DFT results

| Compound | Space group | System | measured | Method | Remark | Result |
|---|---|---|---|---|---|---|
| TaBrCl | P3m1, #156 | - | - | r²SCAN+D3(BJ) | doubtful: the cells may be in different spin or electronic states, so their differences needn't come from the stated change | a-axis lattice constant 3.201 angstrom; length of lattice vector c 7.000 angstrom |
| Ba₃GeN | Pm-3m, #221 | in the unit cell of Ba₃SnN | - | HISS | - | density of electronic states g(E) within roughly 0.2 eV on either side of the Fermi level 1.264 states/eV per atom |
| SnCd₄Se₅ | I4/mmm, #139 | +2% axial strain in the [110] direction | - | HISS | - | volume per atom 23.8 Å3/atom |
| indium monoantimonide | - | - | thermal conductivity = 0.166 W/(cm K) (298 K) | PET-OMAD-S+D3(BJ) (machine-learned potential) | - | κl,avg (300 K) 13.80 W m⁻¹ K⁻¹; κl,avg (300 K, no isotope scattering) 13.90 W m⁻¹ K⁻¹ |
| Na₂RbH₃ | Immm, #71 | -0.75% axial strain in the [001] direction | - | mBEEF | - | elastic strain energy 0.015 meV atom⁻¹; uniaxial tensile stress (negative in compression) -0.249 GPa |
| caesium silver bismuth bromide | Fm-3m, #225 | - | band gap = 1.95 eV (double perovskite, diffuse reflectance) | HSE | - | computed band gap Eg 2.21 eV |
| CuHf₃ | P4/mmm, #123 | - | - | r²SCAN | - | product of resistivity and electron mean free path in the ab plane 17.11 10⁻¹⁶ Ω m²; ρλ along the c-axis 38.82 10⁻¹⁶ Ω m² |
| ReLi₂Br₄Cl₂ | P-1, #2 | - | - | BEEF-vdW | not the ground state | volume per atom 26.6 Å3/atom |
| Ca₄H₆BrCl | C2/m, #12 | -0.75% isotropic strain within the (010) plane | - | DFT-LDA | - | computed smallest direct gap 1.459 eV |
| NiCo₄ | Immm, #71 | - | - | r²SCAN | - | magnetic moment per atom 1.62 μ_B/atom |
| InGeO3 | P-31m | - | - | rVV10 | - | B0 97 GPa |
| Hg₄C₄PN₇ | P1, #1 | - | - | rVV10 | - | B0 27 GPa |